With PET-OMat-S (machine-learned potential), we obtain for RuNi5 (space group Cmmm, no. 65) a shear modulus (Hill average) of 90.67 GPa, a Young's modulus (Hill average) of 235.2 GPa, a Poisson's ratio (Hill average) of 0.297, a longitudinal speed of sound in a polycrystal of 5.705 km/s, a transverse speed of sound in a polycrystal of 3.066 km/s and an elastic Debye temperature of 453.9 K. Calculations on AgSnBi (space group P4/nmm, no. 129) with HSE12+SOC (remark: doubtful: it includes the strain energy of another functional's geometry) yield an energy relative to the F-43m order of 2.871 meV/atom. Calculations on Rb2Ag2HfO4 (space group C222) with r2SCAN yield a hole mass (harmonic mean over directions) of 1.497 m_e. Calculations on Bi2S2Te (space group Immm, no. 71) with PBEsol yield a shear modulus (Hill average) of 12.27 GPa, a Young's modulus (Hill average) of 33.31 GPa, a Poisson's ratio (Hill average) of 0.358, a longitudinal speed of sound in a polycrystal of 2.951 km/s and a transverse speed of sound in a polycrystal of 1.389 km/s. Calculations on ferroelectric lithium niobate (+4.5% shear strain between [0001] and [11-20]) with r2SCAN yield a computed smallest direct gap of 3.936 eV. When unstrained LiNbO3 (R3c) is measured, the smallest direct gap is 3.8 eV (single crystal, optical absorption). Calculations on CrTa4NbGe6 (space group P2/m, no. 10) with HSE06 yield a density of states within about 0.4 eV of the Fermi level of 0.421 states/eV per atom, a spin polarisation near the Fermi level of 6.19 % and a largest spin moment on one atom of 3.450 μB. With r2SCAN, we obtain for Ba2Ag4InSn3 (space group P-4m2, no. 115) a lattice constant a of 4.819 Å, a lattice constant c of 11.53 Å, a density of 7.301 g/cm³ and a mean distance to the nearest neighbour of 2.978 Å. Calculations on Sc2TiP3 (space group P-3m1, no. 164) with TM yield a density of states within about 0.2 eV of the Fermi level of 0.366 states/eV per atom. With HSE06, we obtain for CsGaTe2 (space group Ama2, no. 40) an electron effective mass of 0.74 m_e. Calculations on MnAl (manganese aluminum) (space group P4/mmm, no. 123) (-1.5% uniaxial strain along [001]) with PBEsol yield a lattice constant a of 2.741 Å, a lattice constant c of 3.386 Å, a density of 5.349 g/cm³, a mean distance to the nearest neighbour of 2.573 Å, a shortest distance from Mn to its first shell of neighbours of 2.573 Å and a longest distance from Mn to its first shell of neighbours of 2.741 Å. Experiment gives unstrained MnAl (P4/mmm) a = 2.773, c = 3.608 Å (powder, synchrotron X-ray diffraction). Experiment gives unstrained MnAl (τ (L1_0), P4/mmm) a density of 5.2 g/cm³. With MN12-SX, we obtain for CaAg2GeS4 (space group I-42m, no. 121) a computed smallest direct gap of 1.481 eV. With r2SCAN+rVV10, we obtain for C18H12CuS12 (space group P-1) (-0.75% biaxial strain in the (010) plane) a density of states within about 0.4 eV of the Fermi level of 0.135 states/eV per atom, an energy relative to the unstrained cell of 0.181 meV/atom and a mean in-plane stress, positive in tension of -0.299 GPa.